Calculated properties

GW (G0W0 from LDA) predicts that Mo1 S3 Se1 W1 in P3m1 (remark: doubtful) has a calculated lowest direct band-gap energy E_dir of 2.085 eV.
HSE06 hybrid DFT gives Mg2 S3 Se1 Zn2 in P3m1 (-0.8% isotropic strain within the (0001) plane) a calculated lowest direct band-gap energy E_dir of 3.056 eV.
PBE0 predicts that hafnium zirconium selenide (Hf₂ZrSe₆) in P3̄m1 has a calculated lowest direct band-gap energy E_dir of 2.419 eV.
HSE06 hybrid DFT predicts that tin strontium titanium oxide (SnSrTi₂O₆) in Amm2 has a calculated lowest direct band-gap energy E_dir of 3.050 eV.
DFT (PBE) predicts that O10 Sb1 Ta3 in P4mm has a calculated lowest direct band-gap energy E_dir of 1.500 eV.
RPBE predicts that Al3PAs2 in Imm2 has a calculated lowest direct band-gap energy E_dir of 1.775 eV.
PW91 predicts that rubidium palladium carbide (Rb₂PdC₂) in P3̄m1 ((0001) in-plane biaxial strain of +1.5%, no out-of-plane cell relaxation) has a calculated lowest direct band-gap energy E_dir of 1.494 eV. Experimentally, unstrained Rb2PdC2 (P-3m1) has a smallest direct gap of 2.77 eV (powder, diffuse reflectance).
HSE06 hybrid DFT gives a sheet of SnCdSSe a calculated lowest direct band-gap energy E_dir of 1.126 eV.